Computed values

Within PBEsol, the (111) surface plane of FeCo3 (No. 221) (film thickness 6.0 Å) is found to have a vacuum work function of 5.14 eV. Within AM05, a (001) film of TiSi (about 10 Å thick, with Pt for the outermost Si) is found to have a vacuum work function of 3.95 eV. The (110) surface of L10 IrV (P4/mmm) (7.7 Å film) was studied in PBEsol, where its vacuum work function equals 4.92 eV. The (11-20) surface plane of trigonal BaSi2 (No. 164) (film thickness 10.1 Å) was studied in RPBE+D3, where its vacuum work function equals 2.96 eV. Within optB88-vdW, the (100) surface of FeNi4 (C2/m) (7.2 Å film) is found to have a vacuum work function of 4.74 eV. In experiments on FeNi4 (Fm-3m), the work function is 5 eV. Within vdW-DF-cx, the (0001) surface plane of Mn3Ir (No. 194) (film thickness 8.0 Å) (remark: doubtful) is found to have a vacuum work function of 5.16 eV. The (11-20) surface of Co2AlSi2 (P-3m1) (7.8 Å film) was studied in revPBE, where its vacuum work function equals 4.75 eV. The (100) surface plane of W2MoSi6 (No. 12) (film thickness 3.9 Å) was studied in PBEsol, where its vacuum work function equals 4.50 eV. The (100) surface plane of ordered Ta0.5Nb0.5Te4 (No. 89) (film thickness 6.5 Å) was studied in RPBE, where its vacuum work function equals 4.57 eV. The (111) surface plane of Pd (No. 225) (film thickness 11.4 Å) was studied in PBE, where its vacuum work function equals 5.22 eV. In experiments on it, the work function is 5.55 eV ((111) face). Within r²SCAN+SOC, the (100) surface plane of Cu2TlSe2 (No. 139) (film thickness 7.6 Å) is found to have a vacuum work function of 5.18 eV. A two-dimensional (2D) nanosheet of GeSb2Te4 (No. 160) (N = 2 layers) was studied in LDA (remark: doubtful), where its vacuum work function equals 3.71 eV.